DFT results

## Ni2MnO2(BO3) (Pbam)
r²SCAN+U results
maximum local magnetic moment: 3.39 Bohr magnetons
net magnetization: 0.00 T
E(lowest non-FM order) − E(FM): -20 meV per magnetic atom

## Cu₅O₄ (#2)
r²SCAN+U results
maximum local magnetic moment: 0.62 Bohr magnetons
net magnetization: 0.00 T
E(lowest non-FM order) − E(FM): -40 meV per magnetic atom

## Hf₅Si₅Y₃ (#127)
r2SCAN results
maximum local magnetic moment: 0.21 Bohr magnetons
net magnetization: 0.00 T
absolute spin polarisation at the Fermi level: 0.00 %
E(lowest non-FM order) − E(FM): -53.8 meV per magnetic atom

## Co₃VY (#59)
r2SCAN results
remark: the magnetic order is undecided
maximum local magnetic moment: 2.01 Bohr magnetons
net magnetization: 0.00 T
absolute spin polarisation at the Fermi level: 0.00 %
E(lowest non-FM order) − E(FM): -10 meV per magnetic atom

## Al₃CoNi (#116)
r2SCAN results
remark: the magnetic order is undecided
maximum local magnetic moment: 0.39 Bohr magnetons
net magnetization: 0.05 T
absolute spin polarisation at the Fermi level: 24 %
E(lowest non-FM order) − E(FM): 2.8 meV per magnetic atom

## BiCrO₃ (bismuth chromite) (#161)
r²SCAN+rVV10 results
maximum local magnetic moment: 2.35 Bohr magnetons
net magnetization: 0.00 T
E(lowest non-FM order) − E(FM): -27 meV per magnetic atom
measured: BiCrO3 (C2/c): saturation moment per atom 0.01 μB (in a saturating field, approximate weak net moment of antiferromagnet, below 120 K); BiCrO3 (C2/c): ordered moment 2.55 μB (for Cr, by neutron diffraction)

## O₅V₂Zr (#63)
HSE06 results
maximum local magnetic moment: 1.50 Bohr magnetons
net magnetization: 0.00 T
E(lowest non-FM order) − E(FM): -16 meV per magnetic atom

## CuFeNiO₅Sn (#31)
r²SCAN+U results
maximum local magnetic moment: 3.73 Bohr magnetons
net magnetization: 0.00 T
E(lowest non-FM order) − E(FM): -144 meV per magnetic atom